First-principles data

At the BLYP level, Cd4ZnSeS4 (space group Cm) (uniaxial [010] strain of -1.2%) shows a volume per atom of 26.3 Å3/atom. At the MACE-MPA-0 (machine-learned potential) level, Pd3NiGe2Si2 (space group Pm) (uniaxial [100] strain of +1.5%) shows a strain energy per atom of 1.303 meV atom⁻¹ and a uniaxial stress (tension positive) of 1.866 GPa. According to PBE+D3(BJ), Ga2S2Se (space group P-3m1) (on the lattice of Al2S2Se) has a density of states within about 0.2 eV of the Fermi energy of 0.399 states/eV per atom. At the GGA-PBEsol level, Mg3Zn3W2N8 (space group Pm) (biaxial ε∥ = -1.5%, (001) plane) shows an electron effective mass of 0.88 m_0. According to GGA-PBE, SnSi3O8 (space group Cmmm) has an electron effective mass of 0.34 m_0. At the GGA-PBE level, PtIrGeSi (space group Pm) shows a volume per atom of 15.8 Å3/atom. According to GW (G₀W₀@PBEsol), TaNbO5 (space group Pm) (at 12 GPa) has a calculated bandgap energy of 4.20 eV. At the LAK level, rock-salt SrSe shows a volume per atom of 31.7 Å3/atom. When it is measured, the volume is 30.23 Å³/atom (diffraction). At the optB88-vdW level, GaN (space group P-6m2) shows a polycrystalline shear modulus in the Voigt-Reuss-Hill approximation of 42.52 GPa, a Hill-averaged Young's modulus of 109.7 GPa, a C11 of 389.7 GPa, a C12 of 209.5 GPa and a C13 of 19.83 GPa. In the lab, GaN (P63mc) shows a Young's modulus of 323 GPa (single crystal, 298 K). In the lab, GaN (wurtzite, P63mc) shows a shear modulus of 121 GPa (single crystal, indentation). According to GGA-PBEsol, HfZrTi2O8 (space group Pmm2) (uniaxial [001] strain of +2.4%) has an a-axis lattice constant of 3.844 Å, a lattice parameter b of 3.862 Å, a c of 10.34 Å, a density of 5.339 g/cm³, a mean nearest-neighbour (NN) spacing of 1.986 Å and a shortest O–neighbor distance in the first coordination shell of 1.951 Å. According to GGA-PBE, InB2AlP4 (space group Amm2) has a volume per atom of 17.1 Å3/atom. At the r2SCAN meta-GGA level, D022 VAl3 shows a minimum optical phonon frequency ω_min at the Γ point (imaginary modes negative) of 228.8 cm⁻¹. At the GGA-PBE level, Bi8Se3S (space group P3m1) (uniaxial ε_[0001] = +2.4%, ε⊥ = 0) shows a density of states within about 0.4 eV of the Fermi energy of 0.436 states/eV per atom and a uniaxial stress (tension positive) of 1.103 GPa. At the GGA-PBEsol level, MgCdZn2S4 (space group Pm) shows a mean S-site bond distance (CN = 4) of 2.405 Å. At the DFT-LDA level, WMoTa2S8 (space group P3m1) (biaxial ε∥ = -1%, (0001) plane) shows a density of states within about 0.4 eV of the Fermi energy of 0.319 states/eV per atom. According to revTPSS, CaSnPbCl6 (space group P312) (+2.4% biaxial (0001) strain at constant perpendicular cell length) has an electron effective mass of 0.69 m_0. According to GGA-PBE, Fe7Ni (space group C2/m) (+1.6% uniaxial strain along [100], other dimensions held) has a mean nearest-neighbour (NN) spacing of 2.473 Å, a shortest Ni–neighbor distance in the first coordination shell of 2.473 Å and a d_max from Ni to its first coordination shell of 2.513 Å. At the GGA-PBEsol level, M'-YTaO4 (biaxial ε∥ = -1.5%, (100) plane) shows an orientationally averaged effective hole mass (harmonic average) of 1.775 m_0, a strain energy per atom of 5.196 meV atom⁻¹ and a direction-averaged in-plane stress σip (positive for tension) of -4.346 GPa. According to DFT-LDA, a sheet of VO2 (on the lattice of NbO2) (remark: doubtful) has a WF of 7.93 eV. According to HSE06 hybrid DFT, ScInN2 (space group C2/m) (biaxial ε∥ = +1%, (001) plane) has a calculated bandgap energy of 2.52 eV. At the GGA-PBE level, V3C2F (space group P-4m2) (biaxial ε∥ = -2.4%, (001) plane) (remark: doubtful) shows a strain energy per atom of 12.12 meV atom⁻¹. At the GGA-PBEsol level, AlGaZnO4 (space group R3m) shows an electron effective mass of 0.27 m_0. According to PBE+U, AgCuMnF6 (space group P42nm) has a magnetization M of 0.33 μB per atom. According to GGA-PBE, Sc6GaN7 (space group R-3m) (with the lattice vectors of Sc6InN7) has a mean nearest-neighbour (NN) spacing of 2.265 Å and a mean Ga-site bond distance (CN = 6) of 2.222 Å. At the HSE06@PBE level, SnSi7 (space group Cm) shows a calculated direct band gap of 0.904 eV. At the DFT-LDA level, hexagonal LiO (space group P63/mmc) (uniaxial [11-20] strain of +1%) (remark: doubtful) shows an orientationally averaged effective hole mass (harmonic average) of 2.602 m_0. At the GGA-PBE level, Ti3Fe5 (space group Im-3m) shows a density of states within about 0.2 eV of the Fermi energy of 0.632 states/eV per atom, an electron spin polarization in an energy window around EF of 43.50 % and a largest single-site spin moment (m_max) of 2.436 μ_B. According to GGA-PBEsol, kotoite-type Mg3B2O6 has a volume per atom of 9.3 Å3/atom. In experiments on it, the volume is 9.29 Å³/atom (diffraction). At the mBJ level, BeZn2S2Se (space group P3m1) (remark: doubtful) shows an electron effective mass of 0.28 m_0. According to GGA-PBE, Sr2ZrTiO6 (space group Pmna) (remark: doubtful) has an orientationally averaged effective hole mass (harmonic average) of 8.101 m_0. According to GGA-PBEsol, Pt2PdCoSi4 (space group Pm) has a density of 9.983 g/cm³, a mean nearest-neighbour (NN) spacing of 2.351 Å, an a-axis lattice constant of 5.384 Å, a lattice parameter b of 3.484 Å, a c of 5.922 Å and a ∠(a, c) of the conventional cell of 90.27 °. At the DFT-LDA level, CdSnO2 (space group P4/nmm) (remark: doubtful: it includes the strain energy of another functional's geometry) shows a heat of formation of -1.24 eV atom⁻¹.